Simulation summary

DFT (PBEsol) gives indium gallium nitride (In₂GaN₃) in P3m1, no. 156 (-4.5% equibiaxial strain in (0001), other strain components zero) an average nearest-neighbor distance of 1.990 angstrom, a shortest Ga nearest-neighbour distance of 1.879 angstrom and a maximum first-shell Ga–neighbour separation r_max of 1.973 angstrom. r2SCAN meta-GGA gives rubidium nickel gallium fluoride (RbNiGaF₆) in Imma, no. 74 a maximum spin magnetic moment on a single atom of 1.760 μ_B. PET-OMat-S (machine-learned potential) gives Ti3MoN2 in C2221 an atomic volume of 12.5 Å³/atom. DFT (PBE) gives O₆Si₂Sn in C222, no. 21 (remark: doubtful) a directionally averaged hole effective mass (harmonic mean) of 1.988 m_e. DFT (PBE) predicts that gadolinium aluminum oxide (GdAlO₃) in C2/m, no. 12 has a ⟨d⟩ from the Al site to its 4 NNs of 1.900 angstrom. DFT (PBE) gives C₂GeSn₃ in P3m1, no. 156 (under 12 GPa pressure) a near-Fermi-level density of states (DOS, window half-width ≈ 0.4 eV) of 0.173 states/eV per atom. DFT-LDA gives Sn4CSi3 in Pmm2 a computed band-gap energy of 0.00 eV. non-SCC DFTB (tight binding) gives 3C-CSi a shear modulus (VRH average) of 186.1 GPa, an isotropic Young's modulus in the Voigt–Reuss–Hill (VRH) scheme of 425.5 GPa, an energy difference ΔE with respect to the R3m phase of -4.60 meV atom⁻¹, a Hill-averaged Poisson ratio of 0.143, a hardness (Vickers, empirical estimate) of 28.10 GPa and an aggregate compressional wave velocity V_P of 11.89 km s⁻¹. In experiments on CSi (F-43m), the shear modulus is 192 GPa (zinc blende (3C, beta), quoted earlier experiment), the Young's modulus is 450 GPa (polycrystal, CVD, average of commercial grades), the Poisson's ratio is 0.19 (β), the microindentation hardness is 2500 kgf/mm² (β, cubic) and the longitudinal speed of sound is 11.2 km/s (cubic). PW91 predicts that In2AlP2Sb in I-4m2 (remark: doubtful: the gap is so narrow that the bands may be inverted) has an effective mass of electrons of 0.04 m_e. r2SCAN meta-GGA predicts that Ge₂MoNbSi₂ in Pm, no. 6 (biaxial ε_∥ = -1.5%, (001) plane) has an atomic volume of 15.2 Å³/atom. PET-OMat-S (machine-learned potential) predicts that intermetallic Eu₆AgIn in P6̄m2, no. 187 has a shear modulus (VRH average) of 5.18 GPa, an isotropic Young's modulus in the Voigt–Reuss–Hill (VRH) scheme of 14.26 GPa, an elastic constant C11 of 25.05 GPa, an elastic constant C12 of 16.90 GPa, an elastic constant C13 of 13.82 GPa and an elastic constant C33 of 35.60 GPa. DFT (PBEsol) predicts that hafnium titanium nitride (HfTiN₂) in P4/mmm, no. 123 (under 6 GPa pressure) has a ΔV/V of -1.965 %. DFT-LDA predicts that magnesium zinc chloride (MgZnCl₄) in C2/m, no. 12 has an effective mass of electrons of 0.40 m_e. SCAN predicts that tantalum chromium nitride (TaCrN₂) in Imm2, no. 44 (lattice parameters set to TaNbN₂ values) has a near-Fermi-level density of states (DOS, window half-width ≈ 0.2 eV) of 0.353 states/eV per atom, a ⟨v_F⟩ of 2.435 10⁵ m/s, a spin polarization near the Fermi level of 66.46 % and a maximum spin magnetic moment on a single atom of 1.790 μ_B. SevenNet-l3i5 (machine-learned potential) gives ScY2AlO6 in R3 an E_f of -3.29 eV per atom. RPBE predicts that intermetallic PdCuIn in P3m1, no. 156 has a near-Fermi-level density of states (DOS, window half-width ≈ 0.2 eV) of 0.371 states/eV per atom and a ⟨v_F⟩ of 8.570 10⁵ m/s.